We ran hybrid DFT (HSE06) on La4Al3Ga (No. 12) and found that its mean atomic volume is 26.4 Å³/atom.

We ran MS1 on NbHfPt2S8 (No. 12) (remark: doubtful: it includes the strain energy of another functional's geometry) and found that its E_form is -0.81 eV/atom.

When Ge3Sn2SeTe4 (No. 44) (+1% isotropic strain within the (001) plane) is calculated with SOGGA, the strain energy Es is 1.771 meV/atom and the ⟨σ∥⟩ (tension positive) is 1.104 GPa.

When C28H12F4N4O2S2 (P-1) at ambient pressure is measured, the volume is 11.58 Å³/atom (298 K, diffraction). We ran r²SCAN+D3(BJ) on C28H12F4N4O2S2 (P-1) (at 3 GPa) and found that its mean atomic volume is 9.6 Å³/atom.

In the lab, LiTaO3 (R3c) shows a smallest direct gap of 4.9 eV (298 K). When paraelectric lithium tantalate is calculated with hybrid DFT (HSE06), the calculated direct gap Eg,dir is 4.891 eV.

When MnPd2PtNi4 (No. 123) is calculated with DFT (PBEsol), the bulk modulus is 202 GPa.

When W5Mo (No. 123) is calculated with rMS-RPBEl, the N(E) within ~0.2 eV of EF is 0.477 states/eV per atom.

When WTi2Al3 (No. 38) (ε_[001] = -1.2%, uniaxial) is calculated with SCAN+rVV10, the calculated band gap Eg is 0.00 eV.

We ran rev-vdW-DF2 on PtTaF6 (No. 12) and found that its mean atomic volume is 15.2 Å³/atom.

When Ni12AlSb3 (No. 123) is calculated with r²SCAN+rVV10, the E_form is -0.19 eV/atom.

When SrGd2NiO5 (No. 71) is calculated with BEEF-vdW, the magnetic moment per atom is 1.78 Bohr magnetons per atom.

We ran DFT (PBEsol) on Ce2S2Cl5 (No. 65) and found that its E_form is -1.56 eV/atom.

We ran SevenNet-l3i5+D3(BJ) (machine-learned potential) on LaFI2 (No. 194) and found that its elastic tensor component C44 is 4.88 GPa and its Hill-averaged Poisson ratio is 0.307.

When Ni5Cu2Au2 (Immm) (+2% biaxial strain in the (001) plane) is calculated with DFT (r2SCAN), the calculated band gap Eg is 0.00 eV.

We ran DFT (r2SCAN) on Hf3FeRh2 (No. 123) (-1.2% isotropic strain within the (001) plane) and found that its N(E) within ~0.2 eV of EF is 0.671 states/eV per atom, its DOS spin polarization near EF is 22.11 %, its maximum spin magnetic moment on a single atom is 1.576 μB and its ⟨σ∥⟩ (tension positive) is -3.114 GPa.

When La3TiAl2O9 (No. 164) (-1.5% isotropic strain within the (11-20) plane) is calculated with DFT (r2SCAN), the out-of-plane strain ε⊥ for the (11-20) orientation is 1.455 %.

When C8H4N2S2 (No. 14) is calculated with DFT-LDA (remark: doubtful: it includes the strain energy of another functional's geometry), the E_form is 0.03 eV/atom.

We ran DFT-LDA on ReCo2Si (Fm-3m) (remark: doubtful) and found that its E_form is 0.02 eV/atom.

When Mn2FePtPd2 (No. 99) is calculated with DFT (PBEsol) (remark: not the ground state), the R(589 nm) is 54.90 %, the extinction coefficient κ (λ = 589 nm) is 3.237, the refractive index at 193 nm is 1.054 and the extinction coefficient κ (λ = 193 nm) is 1.774.

Experiment gives Li3PO4 (Pnma) an optical gap of 8.37 eV (single crystal, 78 K, optical absorption edge at K = 100 cm-1). We ran GW (G0W0@PBEsol) on beta-trilithium phosphate and found that its calculated band gap Eg is 8.91 eV.

We ran GAM on La2NiGaO6 (C2/m) (spins alternating (001) planes) and found that its maximum spin magnetic moment on a single atom is 0.729 μB.

We ran DFT (r2SCAN) on Sc3TiN4 (No. 13) and found that its mass per unit volume is 4.559 g/cc, its nearest-neighbor distance averaged over all atoms is 2.179 angstrom, its a-axis lattice constant is 5.432 angstrom, its b lattice parameter is 6.266 angstrom, its c lattice constant is 5.421 angstrom and its lattice angle β of the conventional cell is 109.5 °.

We ran MACE-MPA-0 (machine-learned potential) on SrCaPt4Sb4 (No. 99) (+4.5% isotropic strain within the (001) plane) and found that its strain energy Es is 18.50 meV/atom and its ⟨σ∥⟩ (tension positive) is 2.795 GPa.

We ran DFT (r2SCAN) on SrCa2Cu9 (No. 166) and found that its calculated band gap Eg is 0.00 eV.